Calculated properties

crystal & space group & functional & result & experimental value \\
\hline
HgCl2 & Pnma & HSE06 & computed band gap 4.13 eV & band gap = 4.4 eV \\
MgInAlS4 & I-4 & r2SCAN & atomic volume 24.1 Å3/atom & - \\
KGeBrCl2 & P21/m & r2SCAN+rVV10 & magnetic moment 0.00 μB/atom & - \\
L12 YTl3 & - & r2SCAN & magnetic moment 0.00 μB/atom & - \\
PbHfO3 & R3c & PBEsol & atomic volume 14.0 Å3/atom & PbHfO3 (Pbam): volume = 13.97 Å³/atom (diffraction) \\
Al2O3 & Cmc21 & HSE06 & magnetic moment 0.00 μB/atom & - \\
Ra4AuHg2Tl & R-3m & PBEsol & crystal density 9.74 g cm⁻³; DOS at E_F 0.68 per eV per atom & - \\
Tl2MoO4 & C2 & r2SCAN+rVV10 & crystal density 7.25 g cm⁻³; energy above the lowest-energy combination of other phases -75 meV atom⁻¹; crystal binding energy relative to isolated atoms 4.84 eV per atom & - \\
Na2SiO3 & Cc & r2SCAN+rVV10 & atomic volume 12.2 Å3/atom & Na2SiO3 (Cmc21): volume = 12.58 Å³/atom (diffraction) \\
Ca3PbSe4 & I4/mmm & an optimally tuned hybrid (PBE-based) & tuned percentage of short-range HF exchange 30.4 %; quadratic spread of the Wannier function used to tune the functional 5.39 Å² & - \\
Na5Li2Hg & Pmma & r2SCAN & crystal density 2.31 g cm⁻³; energy above the lowest-energy combination of other phases 53 meV atom⁻¹; crystal binding energy relative to isolated atoms 1.19 eV per atom; DOS at E_F 0.39 per eV per atom & - \\
Hg2Nb2O6Se & Fd-3m & r2SCAN & computed band gap 2.15 eV & - \\
BaHgIn3 & I4mm & r2SCAN+rVV10 & total solar absorptance of a smooth, flat surface 38 %; −Re(ε)/Im(ε) at a wavelength of 633 nm 0.16; reflectance at 633 nm 58 %; T_vis (daylight, 10 nm thick film) 20 %; 633 nm reflectivity contrast between light polarizations 1 points & - \\
RbBa4Sb3O & I4/mcm & r2SCAN+rVV10 & crystal density 5.11 g cm⁻³; energy above the lowest-energy combination of other phases -29 meV atom⁻¹; crystal binding energy relative to isolated atoms 3.90 eV per atom & - \\
lithium sodalite (Li4Al3Si3O12Cl) & - & HSE06, on the structure from r2SCAN+rVV10 & ion-clamped dielectric constant from the HSE06 hybrid functional 2.32 & - \\
Rb3Pb3BiO6 & R3 & r2SCAN & atomic volume 26.1 Å3/atom & - \\